First-principles data

MACE-MPA-0 (machine-learned potential) run on ordered AgAl0.5Ga0.5S1.5Te0.5 in P1 finished: aggregate shear-wave velocity V_S = 1.873 km s⁻¹, Debye temperature from elastic constants = 216.7 K
PBEsol run on CoNiCu in I4mm finished: total magnetic moment per atom = 0.73 μB per atom
CAM-B3LYP run on KSrBiBr6 in P312 finished: K_0 = 11 GPa
r2SCAN+D3(BJ)-ATM run on ordered Cs1.5Rb0.5Te in P-4m2, at 0.5 GPa finished: static dielectric constant ε_0 = 5.5
r²SCAN run on Sc2AsBi in P63/mmc, at 1.5 GPa finished: V/N = 23.3 Å3/atom
HSE06 run on ordered Ga0.75In0.25As0.25Sb0.5P0.25 in Pm finished: theoretical lowest direct band-gap energy E_dir = 0.638 eV
r2SCAN+D3(BJ) run on TaNbAgCl12 in P1 finished: theoretical energy band gap = 0.00 eV
PBEsol run on KAgO2 in C2/c, +1.5% biaxial strain in the (001) plane finished: static dielectric constant ε_0 = 6.5
HSE06 run on InNbO4 in P2/c finished: theoretical energy band gap = 4.87 eV
rVV10 run on ordered SeIBr0.25Cl0.75 in P1 finished: V/N = 35.8 Å3/atom
rVV10 run on PtNO2F6 in Cmmm, at 3 GPa finished: V/N = 11.9 Å3/atom
BEEF-vdW run on Ba2MnTeO6 in Fm-3m (remark: not the ground state) finished: maximum site-projected spin moment = 4.436 μ_B; vs expt.: ordered moment = 4.34 μB (for Mn, 2.1 K, neutron powder diffraction)
r²SCAN run on ordered In0.4Al0.6As0.4Sb0.6 in R3m, -3% biaxial strain in the (0001) plane (remark: without LO-TO splitting) finished: top zone-centre optical mode = 370 1/cm
r2SCAN+SOC run on NbInGa in Cmcm finished: E_f = -0.18 eV/atom
HSE12s+SOC run on VPt in P4/mmm, -1% biaxial strain in the (001) plane finished: min. optical phonon freq. at Γ (imag. as negative) = 181.5 1/cm
TM run on Bi4Sb2S3 in P-3m1 (remark: doubtful: it includes the strain energy of another functional's geometry) finished: E_f = -0.18 eV/atom
HSE06+D3(BJ) run on Ti3Se2S4 in C2/m, at 4 GPa finished: V/N = 17.4 Å3/atom
GW (G₀W₀@r2SCAN) run on MgScAlO4 in R3m finished: theoretical energy band gap = 6.62 eV
PBEsol run on ordered Cd0.2Zn0.8S0.2Te0.8 in I-4 finished: V/N = 27.0 Å3/atom
MACE-MPA-0 (machine-learned potential) run on NbNi2Cu in I4/mmm finished: Hill shear modulus = 97.84 GPa, polycrystalline Young's modulus (Hill) = 254.0 GPa, C11 = 298.7 GPa, C12 = 140.7 GPa, C13 = 178.5 GPa, C33 = 295.7 GPa
rMS-RPBEl run on Sr2BeP2 in Cmc21 finished: V/N = 25.5 Å3/atom
PBEsol run on Al2WO6 in P-31m, at 10 GPa (remark: without LO-TO splitting) finished: top zone-centre optical mode = 901 1/cm
optB88-vdW run on TiSSe in P-3m1 (remark: doubtful: it includes the strain energy of another functional's geometry) finished: E_f = -1.35 eV/atom
PBEsol run on ordered Mg0.5Zn0.5S in Pna21, +1% biaxial strain in the (001) plane, other dimensions held finished: energy relative to the unstrained structure = 1.979 meV/atom, average in-plane stress (tensile positive) = 1.490 GPa